DFT results

monoclinic copper(II) niobate (space group C2/m) by mBJ (remark: not the ground state) → calculated band gap 2.58 eV [measured: CuNb2O6 (phase not stated): band gap = 1.9 eV (powder, p-type, solution combustion synthesis, calcined at 600 C)]
trigonal WMo₂S₂Te₄ (space group P3m1), -1% strain applied along the [112̄0] axis by PBEsol+DMFT → calculated band gap 0.00 eV
CsRb2MnO4 (space group I-42m), at 1 GPa by ωB97X → calculated band gap 8.97 eV
rhombohedral intermetallic MnFe₃ (space group R3̄m), +2.4% strain applied along the [0001] axis by SCAN → calculated band gap 0.00 eV
trigonal intermetallic IrCoCu₂Al₆ (space group P3̄m1), P3̄m1-type order, 33% pairs of dissimilar atoms by r2SCAN → calculated band gap 0.00 eV
monoclinic LiGe₂P₃ (space group Cm) by LDA → calculated band gap 0.00 eV
rhombohedral lead cadmium tin sulfide (Pb₂CdSn₂S₅) (space group R3̄m), +0.5% (0001) biaxial strain by HSE06 → calculated band gap 0.65 eV
C8H7BrO2 (space group P-1), at 2 GPa by HSE06+D3(BJ) → calculated band gap 3.23 eV
Pt7AuSn (space group Imm2) by WC → calculated band gap 0.00 eV
cubic intermetallic Co₃PtAl₄ (space group Im3̄m) by PBEsol+SOC → calculated band gap 0.00 eV
cubic intermetallic CaPt₄Ag (space group F4̄3m) by HISS → calculated band gap 0.00 eV
BiI3-type iron(III) chloride by HSE06 (remark: not the ground state) → calculated band gap 2.81 eV
rhombohedral hafnium indium telluride (HfInTe₂) (space group R3̄m) by LDA → calculated band gap 0.00 eV
cubic cobalt silicide (Co₇Si) (space group Fm3̄m) by r2SCAN → calculated band gap 0.00 eV
Pb2BiTaO6 (space group Pmm2) by GW (G0W0@r²SCAN) → calculated band gap 1.71 eV
cubic intermetallic CoPt₇ (space group Fm3̄m), +1% (001) biaxial strain by HISS → calculated band gap 0.00 eV
trigonal SrGaSiH (space group P3m1), +2.4% (101̄0) biaxial strain by HSE06 → calculated band gap 0.87 eV
PbHgSSe (space group P3m1) by evGW@r²SCAN → calculated band gap 1.05 eV
cubic scandium tungsten fluoride (ScWF₆) (space group Fm3̄m) by WC → calculated band gap 0.00 eV
cubic magnesium tin nitride (MgSn₃N₄) (space group Pm3̄m) by HSE06 → calculated band gap 0.00 eV
monoclinic CdZn₃S₃Se (space group Cm) by evGW0@r²SCAN → calculated band gap 2.98 eV
trigonal copper gallium aluminum oxide (Cu₂GaAlO₄) (space group P3̄m1) by HSE06 → calculated band gap 2.89 eV [measured: CuAl0.5Ga0.5O2 (alloy, R-3m): band gap = 2.84 eV (optical absorption)]
CrMnAs2 (space group Pmn21), +0.5% biaxial strain in the (100) plane by HSEsol (remark: doubtful: it relaxed to a cell whose proportions differ from the given one's by over 8%) → calculated band gap 0.00 eV
tetragonal intermetallic BaRhCoSn₂ (space group P4/nmm), lattice fixed to that of BaRhIrSn₂ by PBEsol+DMFT → calculated band gap 0.00 eV